compound	space group	theory	volume [Å³ per atom]	measured
CsHgI3	C2/m, #12	r2SCAN+rVV10	45.4	-
Y4As3S	I4/mmm	r2SCAN+rVV10	23.6	-
LiSnI3	Cmc21, #36	HSE06+D3	34.2	-
MgCd4Se5	P3m1, #156	HSE06	28.5	-
MgNiGe	Pnma, #62	r2SCAN	14.9	volume 15.25 Å³/atom (293 K, diffraction)
HfNbFe4	F-43m, #216	r2SCAN	14.1	-
two-layer pseudowollastonite (CaSiO3)	C2/c	r2SCANh	13.1	volume 13.27 Å³/atom (diffraction)
Sr2Rh3Zn	R-3m, #166	r2SCAN	19.1	-
BiZnO3	R3, #146	r2SCAN	12.7	-
HgCrO4	Cmcm	r2SCAN	15.0	-
Ti2Si	I4/mcm, #140	r2SCAN	15.4	-
Ta6Co7 mu phase	-	r2SCAN	13.7	-
KHg12	Im-3	r2SCAN	28.6	-
CsCl-type MgO	-	r2SCAN	9.1	MgO (Fm-3m): volume 9.34 Å³/atom (diffraction)
Mg2InPN4	Pc	HSE06+D3	11.6	-
CaAl2SiN4	I-42m, #121	r2SCAN	11.1	-
LiVCl4	P2/c, #13	r2SCAN+rVV10	20.9	-
Cd5ZnO6	C2/m, #12	r2SCAN	12.5	-
ZnAl2S4	Fd-3m, #227	r2SCAN	17.9	volume 17.88 Å³/atom (diffraction)
ScHf2N3	C2/m, #12	r2SCAN	11.5	-
Nb4CrSi3	I4/mcm, #140	PBEsol	14.8	-
RbBa4Sb3O	I4/mcm, #140	r2SCAN	37.6	-
Mg3ZnO4	Cm, #8	r2SCAN+rVV10	11.7	-
RbCu2TaSe4	Ama2, #40	r2SCAN+rVV10	26.0	volume 26.66 Å³/atom (diffraction)